| formula | space group | system | theory | remark | result | observed |
|---|---|---|---|---|---|---|
| In2SeS | R3m, #160 | - | optB88-vdW | - | lowest ω_opt(Γ) (< 0 if imaginary) 42.47 cm⁻¹ | - |
| 3R-MoS2 | R3m, #160 | - | vdW-DF-cx | - | computed energy band gap 0.75 eV | - |
| In3AlGaAs5 | Cm | +0.5% uniaxial strain along [010] | DFT-PBEsol | - | lattice parameter a 21.70 Å; b 4.202 Å; c lattice constant 5.904 Å; calculated density 5.228 g/cm³; average nearest-neighbor distance 2.511 Å; shortest bond length from Al to its first coordination sphere 2.453 Å | - |
| CdYNaN2 | P-4m2, #115 | - | DFT-PBEsol | - | volume per atom 19.7 Å3/atom | - |
| Ga3Al3P2As4 | P3m1 | +1.12% shear strain between [1-100] and [0001] | DFT-PBE | - | computed energy band gap 1.11 eV | - |
| Ga4PAs3 | Amm2, #38 | - | SevenNet-0 (machine-learned potential) | - | G_Hill 28.54 GPa; VRH-averaged elastic modulus E 74.49 GPa; polycrystalline Poisson's ratio ν (Hill average) 0.305; empirically estimated Vickers hardness 4.309 GPa; polycrystalline longitudinal sound velocity 4.587 km s⁻¹; transverse sound velocity v_t of the polycrystalline aggregate 2.429 km s⁻¹ | - |
| MgZnO2 | Cm | Cm order with 44% unlike pairs | SevenNet-0 (machine-learned potential) | - | volume per atom 12.3 Å3/atom | - |
| TiHf3N4 | Pm-3m, #221 | +2.4% axial strain in the [111] direction | DFT-PBEsol | - | lattice parameter a 4.451 Å; calculated density 12.05 g/cm³; average nearest-neighbor distance 2.226 Å; shortest bond length from Hf to its first coordination sphere 2.226 Å; maximum distance from Hf to its first-shell neighbors 2.226 Å; avg. transverse strain ε_T -0.694 % | - |
| IrZr2 | I4/mcm, #140 | - | DFT-r2SCAN | - | density of states within about 0.2 eV of the Fermi energy 0.978 states/eV per atom | - |
| FeKRb2F6 | Fm-3m, #225 | - | DFT-PBEsol | doubtful | hole effective mass (harmonic mean over directions) 3.258 mₑ | - |
| Co3Rh | Cmmm, #65 | - | DFT-PBE | - | maximum distance from Co to its first-shell neighbors 2.585 Å | - |
| MoTaN2 | P63/mmc, #194 | - | DFT-r2SCAN | - | lattice parameter a 2.899 Å; c lattice constant 11.48 Å; calculated density 12.12 g/cm³; average nearest-neighbor distance 2.197 Å; shortest bond length from Mo to its first coordination sphere 2.221 Å; maximum distance from Mo to its first-shell neighbors 2.221 Å | - |
| BiAsSeTe2 | R3m, #160 | - | MS2 | doubtful: the gap is so narrow that the bands may be crossed or inverted | computed energy band gap 0.13 eV | - |
| VTaO5 | P21/m, #11 | ε_biax = +2.4% in the (001) plane | PET-MAD-S 1.6 (machine-learned potential) | - | volume per atom 13.2 Å3/atom | unstrained VTaO5 (Pnma): volume = 16.19 Å³/atom (diffraction) |
| Ga4As3 | R-3m, #166 | - | DFT-PBEsol | doubtful | density of states within about 0.2 eV of the Fermi energy 0.407 states/eV per atom | - |
| ScYbSi2 | Amm2, #38 | ε_biax = -0.75% in the (100) plane | DFT-PBE | - | volume per atom 20.3 Å3/atom | - |
| TiO2 | Fd-3m | - | DFT-PBEsol | - | mean clamped-ion dielectric constant 3.226; direction-averaged n(0) 1.796; Δn (n_e − n_o) 0.000 | TiO2 (phase not stated): refractive index = 2.9 (at 488 nm, 298 K); TiO2 (rutile, P42/mnm): electronic permittivity = 7.37 (weighted mean over directions), size of the birefringence = 0.287 (visible) |
| As2Se3 | - | ultrathin sheet, -1.2% uniaxial strain along the shortest lattice vector | WC | - | computed direct band gap 0.910 eV | - |
| MoW5N6 | P-6m2, #187 | - | DFT-r2SCAN | - | calculated density 14.86 g/cm³; average nearest-neighbor distance 2.181 Å; lattice parameter a 2.857 Å; c lattice constant 17.37 Å; average W-site bond length (6 nearest neighbors) 2.187 Å | - |
| In2Hg3Pt3 | Pm, #6 | - | PET-OMat-S (machine-learned potential) | - | lowest ω_opt(Γ) (< 0 if imaginary) 27.67 cm⁻¹ | - |
| Ga2TeS | R-3m, #166 | - | RPBE | doubtful: it includes the strain energy of another functional's geometry | E_form -0.16 eV atom⁻¹ | - |
| CoCuMg14O16 | P4/mmm, #123 | - | DFT (LDA) | - | max. atomic spin moment m_s 0.263 μ_B | - |
| CuAl | P4/mmm, #123 | - | DFT-PBEsol | - | volume per atom 13.0 Å3/atom | CuAl (C2/m): volume = 14.03 Å³/atom (diffraction) |
| CaHBr | P4/nmm | +2% biaxial strain in the (001) plane | SevenNet-l3i5+D3(BJ) (machine-learned potential) | - | lowest ω_opt(Γ) (< 0 if imaginary) 84.23 cm⁻¹ | - |